Computed values

* HfTe₂ (No. 164): optB88-vdW (remark: without LO-TO splitting) highest zone-center phonon frequency 165 cm⁻¹
* ordered Si₀.₅Ge₀.₅ (No. 38), under biaxial strain of -1.2% in the (100) plane: Tersoff (force field) lowest optical phonon at the zone centre (negative if imaginary) 121.6 cm⁻¹
* MgCl₂ (No. 136), under biaxial strain of +2% in the (001) plane: GW (G0W0@LDA) calculated band gap 7.1 eV [observed: unstrained MgCl2 (R-3m): band gap = 9.2 eV]
* WMoO6 (P21/m), -1% biaxial strain in the (001) plane: rVV10 longest distance from Mo to its first shell of neighbours 2.094 Å, strain normal to the (001) plane 1.599 %
* TiMoN₂ (No. 174), under biaxial strain of +1.5% in the (0001) plane: GGA-PBEsol calculated band gap 0.0 eV
* CuGa₂SiN₄ (No. 187), under biaxial strain of +0.75% in the (0001) plane: GGA-PBEsol density of states within about 0.2 eV of the Fermi level 0.184 states/eV per atom, energy relative to the unstrained cell 1.764 meV/atom, mean in-plane stress, positive in tension 3.660 GPa
* Hg3S2Se (C2): PBE+D4 volume 25 Å³ per atom
* α-quartz GeO₂: GGA-PBE density 4.031 g/cm³, mean distance to the nearest neighbour 1.766 Å, lattice constant a 5.088 Å, lattice constant c 5.766 Å, mean distance from the Ge site to its 4 nearest neighbours 1.768 Å [observed: density = 4.228 g/cm³ (α-quartz type, 298 K), a = 4.987, c = 5.652 Å (alpha-quartz type, 300 K, diffraction)]
* wurtzite BeS (No. 186): GGA-PBE volume 15 Å³ per atom
* HfWCN (No. 160), P = 5 GPa: WC calculated band gap 0.0 eV
* CuZn2O3 (P3m1), P3m1 order with 33% unlike pairs: GGA-PBE calculated band gap 0.0 eV
* TlAlH₄ (No. 140): PET-MAD-S 1.6 (machine-learned potential) lowest optical phonon at the zone centre (negative if imaginary) -357.6 cm⁻¹
* Ba₂HfSi₂O₈ (No. 100): HSE calculated band gap 6.0 eV
* RuMn (Cmmm): GGA-PBE (remark: not the ground state; doubtful) net magnetic moment 1.6 μB per atom
* Cd2MgS3 (P3m1), +1.2% biaxial strain in the (0001) plane: GGA-PBEsol mean electron effective mass 0.16 electron masses
* Cd2SnGeO6 (R3), on the lattice of Cu2SnGeO6: GGA-PBEsol calculated smallest direct gap 1.647 eV